Crystal & Symmetry & System & expt. & Method & V/N [A^3/atom] \\
\hline
Heusler ScPd2Sn & Fm-3m & uniaxial strain ε = +2% along [001] & unstrained ScPd2Sn (Fm-3m): volume 17.19 Å³/atom (diffraction) & SCAN+rVV10 & 17 \\
hexagonal ZrO & - & uniaxial strain ε = +0.8% along [1-100] & unstrained ZrO (Fm-3m): volume 12.33 Å³/atom (diffraction) & DFT-r2SCAN & 13 \\
K2AgSb & Cmcm & uniaxial strain ε = -0.75% along [100] & unstrained K2AgSb (C2221): volume 33.97 Å³/atom (diffraction) & DFT-r2SCAN & 34 \\
In2Si2S3O3 & P1 & - & - & PET-MAD-S 1.6 (machine-learned potential) & 17 \\
Cu2CdSnTe4 & I-42m & - & - & DFT-PBEsol & 29 \\
ZrMn2 & I4/mmm & - & - & DFT-HSE06 & 14 \\
CaYAuAg & F-43m & - & - & MACE-MPA-0 (machine-learned potential) & 24 \\
K3RbGe2As4 & Cm & uniaxial strain ε = +2% along [100] & - & DFT-r2SCAN & 32 \\
ScMgAu2 & P4/mmm & - & - & AM05 & 18 \\
ScZr3C & Pm-3m & - & - & DFT-PBEsol & 19 \\
ZnPbP2 & I-42d & - & - & PET-OMAD-S (machine-learned potential) & 23 \\
FrYSe2 & R-3m & uniaxial strain ε = -0.8% along [11-20] & - & PET-MAD-S 1.6 (machine-learned potential) & 34 \\